Simulation summary

At the DFT-PBE level, Mo₃Ru₅ intermetallic (space group Pmm2, #25) (ε_biax = +3% in the (001) plane, all other strains zero) shows a calculated E_g of 0.00 eV.
According to GW (G0W0 from PBEsol), gallium yttrium nitride (GaY₃N₄) (space group P4̄3m, #215) has a calculated E_g of 1.16 eV.
According to WC, hafnium tungsten vanadium nitride (HfW₂VN₂) (space group P4mm, #99) (pressurized to 8 GPa) has a calculated E_g of 0.00 eV.
According to DFT-PBEsol, ordered Al₀.₅In₀.₅GaO₃ (space group R3, #146) has a calculated E_g of 2.61 eV.
At the DFT-PBEsol level, ordered Sn₀.₅Ge₀.₅O₂ (space group Cmmm, #65) (uniaxial strain ε = +2.4% along [010]) shows a calculated E_g of 0.87 eV.
At the DFT-r2SCAN level, Na₃BN₂ (space group P2₁/c, #14) shows a calculated E_g of 2.26 eV.
At the DFT-PBE level, a sheet of ordered Mg₀.₅Zn₀.₅Br₂ (keeping the MgCdBr₄ lattice) shows a calculated E_g of 3.76 eV.
According to DFT-PBE, magnesium calcium oxide (MgCaO₂) (space group R3̄m, #166) has a calculated E_g of 4.44 eV.
At the DFT (LDA) level, Pb₄NF₄Cl (space group Cm, #8) shows a calculated E_g of 1.79 eV.
At the DFT-PBE level, GeSi3O8 (space group Cmmm) (+3.38% shear strain between [010] and [001]) shows a calculated E_g of 3.89 eV.
According to DFT-r2SCAN, MoPt intermetallic (space group P4/mmm, #123) has a calculated E_g of 0.00 eV.
According to HSE06@PBE, Ge₂HfSiN₄O₂ (space group P1, #1) (uniaxial strain ε = -1% along [010]) has a calculated E_g of 4.33 eV.
At the DFT-r2SCAN level, HfTaTi2O8 (space group Pmmm) (-1% biaxial strain in the (001) plane) shows a calculated E_g of 0.00 eV.
At the mBJ+SOC level, ordered Sn₁.₅Ge₀.₅SiN₄ (space group Pm, #6) (pressurized to 6 GPa) (remark: doubtful: the cell may not be fully relaxed) shows a calculated E_g of 2.51 eV.
At the DFT-HSE06 level, Se (space group P3₁21, #152) ((0001) biaxial strain, ε = -1%) shows a calculated E_g of 0.99 eV. When unstrained Se (hexagonal, P3121) is measured, the band gap is 1.74 eV (300 K, direct).
According to revPBE, LiNbO3-type MgSiO₃ (uniaxial strain ε = -1.6% along [11̄00]) has a calculated E_g of 4.97 eV. Measurements on unstrained MgSiO3 (enstatite, Pbca) find a band gap of 8.8 eV (300 K, normal-incidence specular reflectance).
At the DFT-PBEsol level, tetragonal perovskite RuSrO₃ (space group I4/mcm, #140) (uniaxial strain ∥ [100]: +2.4%, transverse dimensions constant) shows a calculated E_g of 0.00 eV. Measurements on unstrained RuSrO3 (Pnma) find a band gap of 0 eV (a metal, no gap).
At the GW (G0W0 from PBE) level, yttrium gallium aluminum nitride (YGaAl₂N₄) (space group P3m1, #156) shows a calculated E_g of 3.05 eV.
At the DFT-HSE06 level, scandium bismuth titanium oxide (ScBiTi₂O₆) (space group R3, #146) shows a calculated E_g of 0.00 eV.
At the HSE06@PBE level, Y2GeSiO7 (space group Pm) (+2% biaxial strain in the (001) plane, other dimensions held) shows a calculated E_g of 5.83 eV.
At the HSE06@PBE level, ZrBaO₂Cl₂ (space group P4mm, #99) (pressurized to 16 GPa) shows a calculated E_g of 4.17 eV.
At the DFT-HSE06 level, PbTe (space group Fm-3m) shows a calculated E_g of 0.97 eV. Measurements on it find a band gap of 0.19 eV (rock salt, 4 K, earlier experiment).
At the DFT-HSE06 level, a sheet of Bi4S3Te3 (+3% uniaxial strain in its plane, at right angles to a shortest lattice vector) shows a calculated E_g of 1.39 eV.
At the HSE03 level, ordered In₀.₆Ga₀.₄P (space group I4̄m2, #119) shows a calculated E_g of 1.38 eV.
At the vdW-DF2 level, ordered Rb₀.₅K₀.₅CdF₃ (space group Fm3̄m, #225) (keeping the RbKZn₂F₆ lattice) shows a calculated E_g of 3.36 eV.
According to DFT-HSE06, lithium gallium oxide (LiGaO₂) (space group P4₁2₁2, #92) (keeping the LiInO₂ lattice) has a calculated E_g of 4.42 eV. As measured, unstrained LiGaO2 (orthorhombic, Pna21) has a band gap of 5.6 eV.
According to HSE06@PBE, cubic GaP has a calculated E_g of 2.23 eV. Experiment gives it a band gap of 2.26 eV (approximate).
According to HSE03, PbGe2SiO8 (space group Cmm2) has a calculated E_g of 2.30 eV.
At the DFT-PBE level, KMgSb (space group P4/nmm) shows a calculated E_g of 1.26 eV.
At the SCAN level, GeSiO4 (space group C2221) shows a calculated E_g of 4.98 eV.
At the B3LYP level, ordered In₀.₇₅Ga₀.₂₅Se₀.₇₅S₀.₂₅ (space group P3m1, #156) shows a calculated E_g of 1.59 eV.
At the DFT-PBEsol level, PbSi₅C₅Sn (space group Cm, #8) (keeping the GeSi₅C₅Sn lattice) shows a calculated E_g of 0.00 eV.